Formula & Space group & Case & Theory & Calculated direct gap E$_g$,dir [eV] & experiment \\
\hline
Ba$_2$SrPbSe$_4$ & No. 10 & +1.5% equibiaxial strain in (001) & WC & 2.143 & - \\
PbCO$_2$Cl & No. 12 & -1% equibiaxial strain in (010) & hybrid DFT (HSE06) & 4.344 & - \\
RbAsCl3F & P1 & -3% biaxial strain in the (001) plane & WC & 3.692 & - \\
Na$_3$LiH$_4$Te$_4$ & No. 1 & - & hybrid DFT (HSE06) & 3.341 & - \\
Cs$_3$RbN$_6$I$_2$ & No. 75 & - & hybrid DFT (HSE06) & 5.356 & - \\
SrCu$_2$Se$_2$ & No. 139 & - & PBEsol0 & 2.247 & - \\
LiTlS & No. 156 & - & hybrid DFT (HSE06) & 2.601 & - \\
10H-SiC & P3m1 & -0.5% uniaxial strain along [0001] & DFT (PBEsol) & 3.016 & unstrained SiC (3C, F-43m): smallest direct gap 6.0 eV (298 K) \\
rhombohedral perovskite LaGaO$_3$ & - & under uniaxial strain of +1.2% in the [1-100] direction & hybrid DFT (HSE06) & 5.501 & unstrained LaGaO3 (Pnma): band gap 4.4 eV \\
LaMoN3 & Pmc21 & +0.8% uniaxial strain along [010] & hybrid DFT (HSE06) & 2.300 & - \\
K$_2$NbAsO$_6$ & No. 225 & - & DFT-LDA & 1.813 & - \\
AlB$_4$N$_5$ & No. 160 & under 10 GPa & LAK & 5.015 & - \\